DFT results

GLLB-SC run on kesterite Cu2ZnSnS4, +1.5% uniaxial strain along [001], other dimensions held finished: calculated band gap Eg = 1.13 eV
DFT-LDA run on Ru3Co (Imm2), -1.5% uniaxial strain along [010] finished: calculated band gap Eg = 0.00 eV
HSE06@PBE run on Sn2SSe3 (P3m1), +1% biaxial strain in the (0001) plane finished: calculated band gap Eg = 1.06 eV
revPBE+D3(BJ) run on ordered Sn0.25Si0.75O2 (Cmmm), +2.4% uniaxial strain along [100], other dimensions held finished: calculated band gap Eg = 3.24 eV
HSE06@PBE run on In2Ga2SSe3 (P3m1), -2% biaxial strain in the (0001) plane finished: calculated band gap Eg = 1.76 eV
GGA-PBEsol run on TaTiSi2 (Pmc21) finished: calculated band gap Eg = 0.00 eV
HSE06@PBE run on laurionite (HPbOCl) finished: calculated band gap Eg = 4.33 eV
GW (G0W0@PBE) run on ZnSiO3 (Cm) finished: calculated band gap Eg = 3.08 eV
rSCAN run on In3PAs2 (Imm2) finished: calculated band gap Eg = 0.38 eV [observed: In3PAs2 (alloy, F-43m): band gap 0.7 eV (0 K, transmission edge and photoluminescence)]
HSE run on wurtzite GaAs finished: calculated band gap Eg = 0.78 eV [observed: GaAs (phase not stated): band gap 1.43 eV (near room temperature)]
PBE0@PBE run on CdZnNb2S7 (C2), -1.5% biaxial strain in the (001) plane finished: calculated band gap Eg = 2.28 eV
WC run on Na6LiAuS4 (C2/m) finished: calculated band gap Eg = 2.40 eV
HSE run on GeBiSbTe4, sheet finished: calculated band gap Eg = 0.57 eV
rev-vdW-DF2 run on Pt5SSe6Te3 (P3m1) finished: calculated band gap Eg = 0.00 eV
GGA-PBE run on Hf2ZrSiO8 (Amm2), on the lattice of Hf2ZrTiO8 finished: calculated band gap Eg = 3.19 eV
HSE run on TiSeTe, sheet finished: calculated band gap Eg = 0.88 eV
GGA-PBEsol run on SrRuO3 (I4/mcm), -3% biaxial strain in the (001) plane finished: calculated band gap Eg = 0.00 eV [observed: unstrained SrRuO3 (phase not stated): band gap 0 eV (metallic, no gap)]
GGA-PBE run on TaNbO5 (P21/m), +1.12% shear strain between [100] and [010] finished: calculated band gap Eg = 2.06 eV
AM05 run on Zr2NiP (P21/m), +2.4% biaxial strain in the (001) plane finished: calculated band gap Eg = 0.00 eV
DFT-LDA run on 4H-SiC, +2.4% uniaxial strain along [1-100] finished: calculated band gap Eg = 2.05 eV [observed: unstrained SiC (4H, P63mc): band gap 3.26 eV (below 5 K)]
GFN1-xTB (tight binding) run on WMoSe4 (P-6m2) (remark: doubtful: it relaxed to a cell whose proportions differ from the given one's by over 8%) finished: calculated band gap Eg = 1.10 eV [observed: Mo0.5W0.5Se2 (monolayer, P63/mmc): optical gap 1.57 eV (monolayer, 300 K, photoluminescence)]
GW (G0W0@PBE) run on Ag2CO3 (P21/m) finished: calculated band gap Eg = 1.73 eV [observed: band gap 2.5 eV (monoclinic)]
HSE06@PBE run on θ-Al2O3 (C2/m), +1% biaxial strain in the (001) plane finished: calculated band gap Eg = 6.37 eV [observed: unstrained Al2O3 (θ, C2/m): band gap 7.4 eV]
GGA-PBEsol run on Ba3HfTi2O9 (P4mm) finished: calculated band gap Eg = 1.77 eV